Task: estimate the r2SCAN meta-GGA result for Ba$_3$Sc$_4$O$_9$ (space group R$\bar{3}$).
Answer: mean atomic volume 14.4 Å³/atom

Task: estimate the GFN1-xTB (tight binding) result for Ti$_4$TaV$_3$C$_4$ (space group R3m).
Answer: mean atomic volume 10.6 Å³/atom

Q: What does r2SCAN+D3(BJ) give for C$_3$BrN (space group P2$_1$/m) (remark: doubtful: it relaxed to a cell whose proportions differ from the given one's by over 8%)?
A: The mean atomic volume is 18.6 Å³/atom.

Q: What does GGA-PBEsol give for Cd$_3$ZnSTe$_3$ (space group P3m1)?
A: The mean atomic volume is 30.1 Å³/atom.

Q: What does GGA-PBEsol give for potassium hexafluoropalladate(IV) (K$_2$PdF$_6$) (space group P$\bar{3}$m1)?
A: The mean atomic volume is 14.7 Å³/atom.
In experiments on it, the volume is 14.68 Å³/atom (diffraction).

Q: What does HSE06 hybrid DFT give for Cs$_2$GeP$_2$ (space group Ibam) (-2.4% isotropic strain within the (100) plane)?
A: The mean atomic volume is 33.9 Å³/atom.

Task: estimate the r2SCAN meta-GGA result for In$_4$Al$_3$As$_2$P$_5$ (space group R3m).
Answer: mean atomic volume 24.2 Å³/atom

Task: estimate the PET-OMat-S (machine-learned potential) result for ZrAg5O3 (space group P31m).
Answer: mean atomic volume 15.8 Å³/atom

Q: What does GGA-PBEsol give for SrPbHf$_2$O$_6$ (space group Imm2) (+2% uniaxial deformation along [001])?
A: The mean atomic volume is 13.7 Å³/atom.

Task: estimate the GGA-PBEsol result for In2Ga4NP4As (space group P1) (+0.5% biaxial strain in the (100) plane).
Answer: mean atomic volume 20.4 Å³/atom

Q: What does r2SCAN meta-GGA give for Sr$_2$IrZn (space group R3m)?
A: The mean atomic volume is 32.7 Å³/atom.

Q: What does r2SCAN meta-GGA give for InGaPoSe2 (space group Cc)?
A: The mean atomic volume is 32.6 Å³/atom.

Task: estimate the OFR2 result for LaPdSi (space group I4$_1$md) (+2.25% uniaxial deformation along [110]).
Answer: mean atomic volume 22.1 Å³/atom

Task: estimate the rMS-RPBEl result for NbAuAl$_2$ (space group P4/mmm) (-1% isotropic strain within the (100) plane).
Answer: mean atomic volume 16.0 Å³/atom

Q: What does MACE-MPA-0 (machine-learned potential) give for TaTiCrRu (space group P4mm)?
A: The mean atomic volume is 14.8 Å³/atom.

Task: estimate the PET-OMat-S (machine-learned potential) result for full-Heusler TaFe2Al (space group Fm-3m) (+1.6% biaxial strain in the (110) plane).
Answer: mean atomic volume 13.1 Å³/atom

Task: estimate the MACE-MPA-0 (machine-learned potential) result for SiGeO4 (space group P1) (+1% biaxial strain in the (100) plane).
Answer: mean atomic volume 14.3 Å³/atom

Q: What does r2SCAN meta-GGA give for RbKZn$_2$P$_2$ (space group P$\bar{3}$m1)?
A: The mean atomic volume is 25.1 Å³/atom.

Task: estimate the r2SCAN meta-GGA result for K$_2$BaSnI$_6$ (space group R3) (-0.8% uniaxial deformation along [11$\bar{2}$0]).
Answer: mean atomic volume 49.1 Å³/atom

Q: What does DFT-LDA give for Ga$_3$AlBAs$_5$ (space group Imm2)?
A: The mean atomic volume is 20.2 Å³/atom.

Q: What does PET-OMAD-S (machine-learned potential) give for Na$_2$Cd$_2$SSe$_2$ (space group C2/m)?
A: The mean atomic volume is 26.3 Å³/atom.

Q: What does r2SCAN+rVV10 give for CoPt$_3$O$_6$ (space group Cmmm) (remark: not the ground state)?
A: The mean atomic volume is 11.0 Å³/atom.

Q: What does MACE-MPA-0 (machine-learned potential) give for Ga$_2$S$_2$Te (space group I4$_1$md) (+1.5% isotropic strain within the (110) plane)?
A: The mean atomic volume is 27.8 Å³/atom.

Task: estimate the rVV10 result for C5H3ClN2O2 (space group P1) (at 4 GPa).
Answer: mean atomic volume 9.6 Å³/atom
Experimentally, C5H3ClN2O2 (P1) at ambient pressure has a volume of 11.50 Å³/atom (100 K, diffraction).

Task: estimate the HSE06 hybrid DFT result for CuPt-ordered In$_2$SbAs (space group R3m).
Answer: mean atomic volume 31.8 Å³/atom

Task: estimate the AM05+U result for BeZn$_2$CdSeTe$_3$ (space group Pm).
Answer: mean atomic volume 26.3 Å³/atom

Task: estimate the HISS+SOC result for K$_2$AuBr$_2$Cl$_2$ (space group Cmmm) (-1.5% isotropic strain within the (001) plane).
Answer: mean atomic volume 31.5 Å³/atom

Q: What does r2SCAN meta-GGA give for Cd$_2$Fe$_3$Si (space group R$\bar{3}$m) (+0.8% isotropic strain within the (0001) plane)?
A: The mean atomic volume is 14.9 Å³/atom.

Task: estimate the HSE06 hybrid DFT result for Si$_4$Ge$_3$Sn (space group Cm).
Answer: mean atomic volume 23.5 Å³/atom

Q: What does r2SCAN+rVV10 give for lead sesquioxide (Pb$_2$O$_3$) (space group P2$_1$/c)?
A: The mean atomic volume is 15.3 Å³/atom.
Experiment gives Pb2O3 (P21/c) a volume of 15.28 Å³/atom (diffraction).

Q: What does r2SCAN meta-GGA give for LaLuP2 (space group P4/mmm)?
A: The mean atomic volume is 24.7 Å³/atom.

Q: What does HSE06 hybrid DFT give for KHI$_2$ (space group I4/mcm)?
A: The mean atomic volume is 36.1 Å³/atom.